tetragonal Sn$_{4}$GeTe$_{5}$ (I4), +1% biaxial strain in the (001) plane
functional: DFT (PBEsol)
remark: doubtful: the gap is so narrow that the bands may be inverted
directionally averaged hole effective mass (harmonic mean): 0.139 m_e

monoclinic SiSe$_{2}$ (C2/c)
functional: DFT (PBEsol)
directionally averaged hole effective mass (harmonic mean): 2.323 m_e

calcite-type FeBO$_{3}$, -1% uniaxial strain along [0001]
functional: r2SCAN meta-GGA
directionally averaged hole effective mass (harmonic mean): 1.048 m_e
largest local magnetic moment (spin contribution): 4.107 μ_B
strain-induced change in total energy: 0.582 meV per atom
tension-positive uniaxial stress: -2.111 GPa
experimental value: unstrained FeBO3 (R-3c): ordered moment 4.7 μB (for Fe, at 77 K)

monoclinic C$_{13}$H$_{10}$N$_{4}$Te$_{5}$ (C2), -1.5% biaxial strain in the (010) plane
functional: r²SCAN+D3(BJ)
directionally averaged hole effective mass (harmonic mean): 1.280 m_e

orthorhombic CuC$_{2}$N$_{3}$ (Cmcm)
functional: PBEsol+D3(BJ)
remark: doubtful
directionally averaged hole effective mass (harmonic mean): 0.943 m_e

α-Bi$_{2}$SeO$_{5}$, +3.6% shear strain between [001] and [100]
functional: rVV10
directionally averaged hole effective mass (harmonic mean): 1.656 m_e
strain-induced change in total energy: 1.796 meV per atom
shear stress: 0.969 GPa

Pb3STeSe (C2/m)
functional: r2SCAN meta-GGA
remark: doubtful
directionally averaged hole effective mass (harmonic mean): 0.145 m_e

orthorhombic Sn$_{2}$CdO$_{3}$ (Pmn2$_{1}$)
functional: rev-vdW-DF2
directionally averaged hole effective mass (harmonic mean): 0.491 m_e